{"formula": "rhombohedral BaSrCuZn", "sg": "R3m", "xc": "HSE06", "remark": "doubtful", "average electron speed at the Fermi level [10⁵ m/s]": 4.773}
{"formula": "CdIn2SiO6", "sg": "R3", "case": "+2.25% biaxial strain in the (0001) plane", "xc": "r²SCAN+D4", "remark": "without LO-TO splitting", "top zone-centre optical mode [1/cm]": 679}
{"formula": "Ti2NbGe6", "sg": "C222", "xc": "GGA-PBEsol", "remark": "without LO-TO splitting", "top zone-centre optical mode [1/cm]": 285}
{"formula": "cubic PtRhCu2", "sg": "Fm-3m", "xc": "GGA-PBEsol", "magnetic moment [μ_B/atom]": 0.24}
{"formula": "tetragonal Rh2CoAl3", "sg": "P4/mmm", "xc": "GGA-PBEsol", "compression modulus [GPa]": 205}
{"formula": "monoclinic InGeS3", "sg": "C2/m", "case": "-3% (001) biaxial strain", "xc": "r²SCAN+D3(BJ)", "V/N [Å³/atom]": 22.2}
{"formula": "orthorhombic InAlSb2", "sg": "Cmmm", "xc": "r²SCAN", "remark": "doubtful", "density of states within about 0.2 eV of the Fermi energy [states/eV per atom]": 0.431, "average electron speed at the Fermi level [10⁵ m/s]": 8.418}
{"formula": "orthorhombic GaAlBP3", "sg": "Imm2", "xc": "AFQMC", "cohesive energy [eV per atom]": 4.232}
{"formula": "Al3GaS4Se2", "sg": "Cm", "xc": "GGA-PBEsol", "formation enthalpy [eV per atom]": -0.90}
{"formula": "hexagonal CuAu", "sg": "P6/mmm", "xc": "optB86b-vdW", "calculated bandgap energy [eV]": 0.00}
{"formula": "rhombohedral GaAl6P4As3", "sg": "R3m", "xc": "r²SCAN", "compression modulus [GPa]": 83}
{"formula": "rhombohedral LaIrH6", "sg": "R-3m", "case": "+1.2% (11-20) biaxial strain", "xc": "vdW-DF-cx", "V/N [Å³/atom]": 9.2}
{"formula": "Al8Ge", "sg": "I4/mmm", "xc": "HSE06", "remark": "doubtful: it includes the strain energy of another functional's geometry", "formation enthalpy [eV per atom]": 0.06}
{"formula": "hexagonal TiRuGe", "sg": "P-62m", "xc": "r²SCAN+rVV10", "formation enthalpy [eV per atom]": -0.69}
{"formula": "Mg2Si", "sg": "Fm-3m", "case": "+1.5% biaxial strain in the (110) plane", "experimental value": "unstrained Mg2Si (Fm-3m): volume 21.22 Å³/atom (diffraction)", "xc": "GGA-PBEsol", "V/N [Å³/atom]": 21.6}
{"formula": "Hg2Mg2Se3Te", "sg": "P-4m2", "xc": "LDA", "Hill shear modulus [GPa]": 14.90, "Hill Young's modulus EH [GPa]": 40.68, "stiffness matrix element C11 [GPa]": 78.72, "stiffness matrix element C12 [GPa]": 34.35, "stiffness matrix element C13 [GPa]": 44.47}
{"formula": "cubic Cd3ZnS4", "sg": "P-43m", "case": "under 3 GPa", "xc": "AM05", "V/N [Å³/atom]": 22.3}
{"formula": "tetragonal Cu3Al3SiSe8", "sg": "P-4", "xc": "optPBE-vdW", "V/N [Å³/atom]": 23.2}
{"formula": "cubic barium zirconium oxide", "sg": "Pm-3m", "experimental value": "static permittivity 40 (perovskite, ceramic)", "xc": "LDA", "total (electronic + ionic) dielectric constant": 59.1}
{"formula": "In7N3As3Sb", "sg": "Imm2", "case": "-2.4% uniaxial strain along [001]", "xc": "r²SCAN+D3(BJ)", "V/N [Å³/atom]": 22.5}
{"formula": "orthorhombic MnGa", "sg": "Cmcm", "xc": "SCAN+rVV10", "V/N [Å³/atom]": 14.2}
{"formula": "KAuCl2", "sg": "P63/mmc", "xc": "HISS+SOC", "calculated bandgap energy [eV]": 5.38}
{"formula": "Cu2InAlS4", "sg": "I-42m", "case": "-3% uniaxial strain along [001]", "xc": "GGA-PBEsol", "calculated bandgap energy [eV]": 0.51}
{"formula": "TaNb5S6", "sg": "P-31m", "xc": "r²SCAN", "remark": "without LO-TO splitting", "top zone-centre optical mode [1/cm]": 377}
{"formula": "trigonal In6N3PAs2", "sg": "P31m", "case": "under 8 GPa", "xc": "r²SCAN", "V/N [Å³/atom]": 19.5}
{"formula": "monoclinic YClBr2", "sg": "C2/m", "xc": "LDA", "formation enthalpy [eV per atom]": -2.30}
{"formula": "tetragonal Sn5S4Se", "sg": "I4/mmm", "xc": "PET-OMAD-S (machine-learned potential)", "remark": "without LO-TO splitting", "top zone-centre optical mode [1/cm]": 195}
{"formula": "trigonal Zr2Sn3S4Se6", "sg": "P3m1", "xc": "rVV10", "hole effective mass mh* harmonically averaged over directions [mₑ]": 0.296, "Hill shear modulus [GPa]": 19.58, "Hill Young's modulus EH [GPa]": 49.65, "stiffness matrix element C11 [GPa]": 107.2, "stiffness matrix element C12 [GPa]": 28.04}
{"formula": "orthorhombic SrSiSn3", "sg": "Fmm2", "case": "keeping the SrAlSn3 lattice", "xc": "HSE06", "remark": "doubtful", "density of states within about 0.2 eV of the Fermi energy [states/eV per atom]": 0.395}
{"formula": "orthorhombic WPdPt", "sg": "Cmcm", "case": "+3.6% (100) biaxial strain", "xc": "EAM (force field)", "remark": "without LO-TO splitting", "top zone-centre optical mode [1/cm]": 144}
{"formula": "orthorhombic ScRhCoCd", "sg": "Imm2", "xc": "GGA-PBEsol", "V/N [Å³/atom]": 15.2}
{"formula": "rhombohedral Li4BaSb2", "sg": "R-3m", "xc": "HSE06", "calculated minimum direct band gap [eV]": 1.726}